Computed values

RPBE run on As2Ni2Sr (I4/mmm), (001)-plane biaxial strain: +3% finished: density of states within about 0.2 eV of the Fermi level = 0.619 states/eV per atom, energy relative to the unstrained cell = 10.31 meV/atom, mean in-plane stress, positive in tension = 2.975 GPa
rev-vdW-DF2 run on α-Ti finished: density of states within about 0.2 eV of the Fermi level = 1.086 states/eV per atom, mean Fermi velocity = 2.727 10⁵ m/s, shear modulus (Hill average) = 39.67 GPa, Young's modulus (Hill average) = 107.0 GPa, elastic constant C11 = 170.3 GPa, elastic constant C12 = 98.27 GPa; vs measured: shear modulus 43.8 GPa (293 K, isotropic aggregate), Young's modulus 110 GPa (hcp), C11 162.4 GPa (single crystal, 300 K), C12 92 GPa (α, hexagonal close-packed, single crystal, 298 K, adiabatic)
PW91 run on NiTiZn2 (Fm-3m) finished: density of states within about 0.2 eV of the Fermi level = 0.539 states/eV per atom, mean Fermi velocity = 2.804 10⁵ m/s
DFT (r2SCAN) run on GeBiGaS4 (I-4m2) (remark: doubtful) finished: density of states within about 0.2 eV of the Fermi level = 0.062 states/eV per atom